DFT results

revTPSS predicts that 1T-chromium ditelluride [P3̄m1] has a longitudinal speed of sound of 3.06 km/s, a transverse speed of sound of 1.67 km/s and a Debye temperature of 185 K.
r²SCAN0 gives rocksalt lead(II) telluride [Fm3̄m] (remark: negative for an imaginary frequency, so the structure is unstable in this method; without LO-TO splitting) a top optical phonon of -28 cm⁻¹. In experiments on it, the highest zone-centre phonon is 31.7 cm⁻¹ (a transverse optical mode, at 300 K).
optB86b-vdW gives antifluorite magnesium stannide [Fm3̄m] a calculated band gap of 0.00 eV. In experiments on Mg2Sn (Fm-3m), the band gap is 0.36 eV (antifluorite, 0 K).
HSE06, corrected for spin-orbit coupling gives PbCl2-type thorium(IV) sulfide [Pnma] a calculated least direct gap of 1.67 eV.
PBE+D3 predicts that honeycomb sodium iridate (remark: the same as without the splitting, since it is a metal in PBE+D3) has a highest phonon at Γ with LO-TO splitting of 536 cm⁻¹.
MS2 gives gamma-CuI [F-43m] (remark: without LO-TO splitting) a top optical phonon of 134 cm⁻¹. Measurements on it find a highest zone-centre phonon of 133.3 cm⁻¹ (zinc blende (gamma), single crystal, 10 K, first-order Raman scattering).
HSE06 hybrid DFT predicts that bytízite (Cu₃SbSe₃) (on the r2SCAN structure) has a calculated least direct gap of 1.52 eV.
r²SCAN+D3 gives YGa [Cmcm] an energy of formation of -0.78 eV per atom. When it is measured, the formation enthalpy is -140 kJ/mol (powder, high-temperature direct synthesis calorimetry).
LAK predicts that spinel CuV₂S₄ has an energy of formation of -1.00 eV per atom.
BLYP predicts that matlockite-type strontium chlorofluoride has an isotropic shear modulus of 20.4 GPa, an isotropic Young's modulus of 52.8 GPa, an isotropic Poisson's ratio of 0.297, an elastic constant C11 of 77.2 GPa, an elastic constant C12 of 23.3 GPa and an elastic constant C13 of 34.0 GPa. Experimentally, it has a C11 of 93.8 GPa (ultrasonic and Brillouin scattering) and a C12 of 29.6 GPa (ultrasonic and Brillouin scattering).
DFT-LDA gives Tm2S3 [Ia-3] a lattice constant a of 12.243 Å. When Tm2S3 (Ia-3) is measured, a = 12.449 Å (θ, Mn2O3 type).
PBE0 gives orthorhombic PdS2 [Pbca] a calculated least direct gap of 3.10 eV.